First-principles data

[PBEsol on HSE06 bands+SOC] Mg2Si in Fm-3m, -0.8% biaxial strain in the (001) plane: mean mobility of electrons over crystal directions at room temperature = 567.0 cm²/Vs, electron mobility μn (avg. in strained plane, T = 300 K) = 516.9 cm²/Vs, μe at room temperature (⊥ strained plane) = 667.1 cm²/Vs, isotropically averaged hole mobility (T = 300 K) = 175.3 cm²/Vs, mean μp within the strained plane at room temperature = 182.1 cm²/Vs, hole mobility μ⊥ at room temperature (perpendicular to the strain plane) = 161.6 cm²/Vs [measured: unstrained Mg2Si (Fm-3m): electron mobility 400 cm²/(V s) (298 K); unstrained Mg2Si (antifluorite, Fm-3m): hole mobility 70 cm²/(V s) (298 K)]
[DFT-PBEsol] LiRhO2 in R-3m, on the lattice of LiCoO2: wavenumber of the lowest-lying optical phonon at the Brillouin zone centre (negative if imaginary) = 341.7 cm-1
[DFT-PBEsol] AlCuPt2 in P4/mmm, No. 123 (remark: doubtful): mean carrier speed at the Fermi energy = 5.721 10⁵ m/s
[DFT-r2SCAN] AuGeY in P63mc, No. 186: formation enthalpy = -0.9 eV per atom
[DFT-PBEsol] NbRuSb in F-43m, No. 216, in the unit cell of NbFeSb: theoretical E_gap = 0.2 eV
[MACE-MPA-0 (machine-learned potential)] rutile GeO2, initial structure: rutile: mean atomic volume = 10 Å3/atom [measured: volume 9.20 Å³/atom (diffraction)]
[DFT (LDA)] delafossite CuInO2 in R-3m, No. 166: incompressibility = 149 GPa
[DFT-PBEsol] Ti2RuCu in P4/mmm: incompressibility = 182 GPa
[PBE0@PBE] antifluorite Rb2S in Fm-3m, No. 225: theoretical min. direct gap = 4.191 eV
[DFT-PBEsol] zinc-blende ZnSe in F-43m, -2% biaxial strain in the (001) plane: longitudinal acoustic velocity (polycrystalline average) = 4.460 km s⁻¹, polycrystalline shear wave velocity = 2.281 km s⁻¹, Debye temperature derived from elastic moduli = 271.8 K [measured: unstrained ZnSe (F-43m): longitudinal speed of sound 4.58 km/s, transverse speed of sound 2.46 km/s, Debye temperature 278.5 K (from elastic constants, ultrasonic elastic constants at low temperature)]
[DFT-PBE] rock-salt TiC in Fm-3m, +1.6% biaxial strain in the (110) plane: DOS within ~0.2 eV of EF = 0.150 states/eV per atom, direction-averaged Drude plasma frequency = 3.603 eV, direction-averaged resistivity scaling figure of merit (ρ0λ) = 23.71 10⁻¹⁶ Ω m²
[DFT-PBEsol] BGaP2 in P3m1, No. 156 (remark: doubtful): mean electronic dielectric constant ε∞ = 10.50, lattice thermal conductivity at room temperature, averaged over x, y and z = 55.92 W/(m·K), lattice thermal conductivity perpendicular to the c axis at room temperature = 60.82 W/(m·K), lattice thermal conductivity in the c direction at room temperature = 46.10 W/(m·K), average κL at room temperature (isotopically pure) = 59.25 W/(m·K), directionally averaged long-wavelength refractive index = 3.240
[PBE+U] GeN2Zn in R-3m, No. 166, ε_biax = +0.5% in the (0001) plane: theoretical E_gap = 0.8 eV [measured: unstrained GeN2Zn (beta-NaFeO2-type orthorhombic, Pna21): band gap 3.4 eV (powder, UV-vis diffuse reflectance)]
[DFT-PBEsol] CaGa in Cmcm, No. 63, in the unit cell of CaSi: nearest-neighbor distance averaged over all atoms = 2.752 angstrom
[PBEsol+SOC] C15 ScAl2 in Fd-3m: mean atomic volume = 18 Å3/atom
[DFT-PBEsol] CaAl2Si2-type BaCd2As2 in P-3m1: wavenumber of the lowest-lying optical phonon at the Brillouin zone centre (negative if imaginary) = 54.57 cm-1, lattice thermal conductivity at room temperature, averaged over x, y and z = 3.341 W/(m·K), lattice thermal conductivity perpendicular to the c axis at room temperature = 3.815 W/(m·K), average κL at room temperature (isotopically pure) = 3.371 W/(m·K) [measured: thermal conductivity 2.8 W/(m K) (polycrystal, 300 K, less the electrons' part), thermal conductivity 2.83 W/(m K) (polycrystal, 295 K, laser flash)]